PET-OMat-S (machine-learned potential) gives W2CrS6O3 (Cmmm, orthorhombic) (remark: doubtful: it relaxed to a cell whose proportions differ from the given one's by over 8%; without LO-TO splitting) a highest zone-center phonon of 645 cm⁻¹.
PBE predicts that WMoO6 (Cmm2) has a lowest optical phonon at the zone centre (negative if imaginary) of 25.75 cm⁻¹.
r²SCAN+D3(BJ) predicts that Al2TeSe (P63mc, hexagonal) has an elastic constant C13 of 8.28 GPa, an elastic constant C33 of 30.86 GPa, an elastic constant C44 of 7.42 GPa and a Poisson's ratio (Hill average) of 0.248.
BLYP gives Co2Ni3Si10 (I4/mmm, tetragonal) a calculated band gap of 0.00 eV.
r2SCAN predicts that tetragonal PbTiO3 (P4mm) (+0.8% uniaxial strain along [110]) (remark: doubtful) has an electron effective mass of 0.92 electron masses.
PBE gives IrAgCdSn (P21, monoclinic) ((100)-plane biaxial strain: -1.6%) a volume of 18.9 Å³ per atom.
Experiment gives NiZn (Pm-3m) a volume of 12.30 Å³/atom (diffraction). PBE predicts that β-NiZn (Pm-3m, cubic) has a volume of 12.1 Å³ per atom.
PBEsol predicts that CuAu-ordered AlGaAs2 (P-4m2, tetragonal) ((110)-plane biaxial strain: -3%) has a volume of 22.1 Å³ per atom.
In the lab, Sr2MgReO6 (I4/mmm) shows a volume of 12.30 Å³/atom (diffraction). PET-OMat-S (machine-learned potential) predicts that Sr2MgReO6 (Fm-3m, cubic) has a volume of 12.7 Å³ per atom.
PET-OMat-S+D3(BJ) (machine-learned potential) gives TaNbP2 (Pc, monoclinic) ((001)-plane biaxial strain: -2%) a volume of 15.2 Å³ per atom.
EAM (force field) gives AgCu (P4/mmm, tetragonal) a lowest optical phonon at the zone centre (negative if imaginary) of 138.0 cm⁻¹.
PBE gives a sheet of BN a calculated smallest direct gap of 4.697 eV.